DFT (PBE) run on ZrTe2, sheet, isotropic in-plane strain of +6% (remark: without LO-TO splitting) finished: highest-frequency Γ mode without LO–TO splitting = 185 cm-1
DFT (PBE) run on Al4AsP3 (space group P-43m) (remark: without LO-TO splitting) finished: highest-frequency Γ mode without LO–TO splitting = 414 cm-1
SevenNet-0 (machine-learned potential) run on TaSi4Ge5 (space group I-4m2, no. 119) (remark: without LO-TO splitting) finished: highest-frequency Γ mode without LO–TO splitting = 341 cm-1
MACE-MPA-0 (machine-learned potential) run on HfFeB (space group P-62m) (remark: without LO-TO splitting) finished: highest-frequency Γ mode without LO–TO splitting = 464 cm-1
PET-OMat-S (machine-learned potential) run on Li6NSb (space group P-6m2, no. 187) (remark: without LO-TO splitting) finished: highest-frequency Γ mode without LO–TO splitting = 569 cm-1
DFT (PBEsol) run on CsAu3Se2 (space group P-3m1), -2.25% biaxial strain in the (10-10) plane (remark: without LO-TO splitting) finished: highest-frequency Γ mode without LO–TO splitting = 246 cm-1
MACE-MPA-0 (machine-learned potential) run on Ni6PtFe (space group Pmm2, no. 25) (remark: without LO-TO splitting) finished: highest-frequency Γ mode without LO–TO splitting = 263 cm-1
EAM (force field) run on CuAu2Co (space group C2/m, no. 12) (remark: without LO-TO splitting) finished: highest-frequency Γ mode without LO–TO splitting = 208 cm-1
DFT (PBEsol) run on PbZnSSe (space group R3m) (remark: without LO-TO splitting) finished: highest-frequency Γ mode without LO–TO splitting = 296 cm-1
GFN1-xTB (tight binding) run on BN (space group P-6m2, no. 187), +1.5% [1-100]/[0001] shear strain (remark: doubtful: differences from other cells or methods may come from unequal k-meshes, smearings or other settings; without LO-TO splitting) finished: highest-frequency Γ mode without LO–TO splitting = 1255 cm-1; vs experiment: unstrained BN (hexagonal, P63/mmc): highest zone-centre phonon = 1370 cm⁻¹ (Lorentz oscillator parameters from literature infrared data)
MACE-MPA-0 (machine-learned potential) run on Sn2GeSiO8 (space group P3m1, no. 156) (remark: without LO-TO splitting) finished: highest-frequency Γ mode without LO–TO splitting = 1046 cm-1
rev-vdW-DF2 run on HfPtS2Se2 (space group P2/m) (remark: without LO-TO splitting) finished: highest-frequency Γ mode without LO–TO splitting = 319 cm-1
PET-OMAD-S (machine-learned potential) run on AlGaInN3 (space group Cc, no. 9) (remark: without LO-TO splitting) finished: highest-frequency Γ mode without LO–TO splitting = 687 cm-1
MACE-MPA-0 (machine-learned potential) run on AlCuC2O6 (space group R-3, no. 148) (remark: without LO-TO splitting) finished: highest-frequency Γ mode without LO–TO splitting = 1355 cm-1
DFT (PBEsol) run on GeSn2SSe2 (space group P3m1, no. 156) (remark: without LO-TO splitting) finished: highest-frequency Γ mode without LO–TO splitting = 212 cm-1
SevenNet-0 (machine-learned potential) run on Hf2AlKO6 (space group Amm2, no. 38) (remark: without LO-TO splitting) finished: highest-frequency Γ mode without LO–TO splitting = 901 cm-1
DFT (PBE) run on cubic PbZrO3 (space group Pm-3m) (remark: doubtful; without LO-TO splitting) finished: highest-frequency Γ mode without LO–TO splitting = 520 cm-1
GFN1-xTB (tight binding) run on NbMoSSe3 (space group P3m1) (remark: without LO-TO splitting) finished: highest-frequency Γ mode without LO–TO splitting = 350 cm-1
DFT (PBE) run on Cu3Rh (space group Cmmm, no. 65) (remark: without LO-TO splitting) finished: highest-frequency Γ mode without LO–TO splitting = 254 cm-1
MACE-MPA-0 (machine-learned potential) run on Ga2Pd2TaSc (space group Pmc2_1, no. 26) (remark: without LO-TO splitting) finished: highest-frequency Γ mode without LO–TO splitting = 247 cm-1
DFT (PBEsol) run on double perovskite CaBa2TeO6, 12 GPa (remark: without LO-TO splitting) finished: highest-frequency Γ mode without LO–TO splitting = 812 cm-1; vs experiment: CaBa2TeO6 (Fm-3m) at ambient pressure: highest zone-centre phonon = 748 cm⁻¹ (powder, Raman)
PET-OMat-S (machine-learned potential) run on Ir3Si (space group Pm-3m, no. 221), with the lattice vectors of Ni3Si (remark: without LO-TO splitting) finished: highest-frequency Γ mode without LO–TO splitting = 417 cm-1
DFT-LDA run on SnGe (space group P6_3mc, no. 186), under biaxial strain of +2.4% in the (11-20) plane (remark: without LO-TO splitting) finished: highest-frequency Γ mode without LO–TO splitting = 234 cm-1
DFT (PBEsol) run on Ag2CoAl (space group P4/mmm), at 4 GPa (remark: without LO-TO splitting) finished: highest-frequency Γ mode without LO–TO splitting = 288 cm-1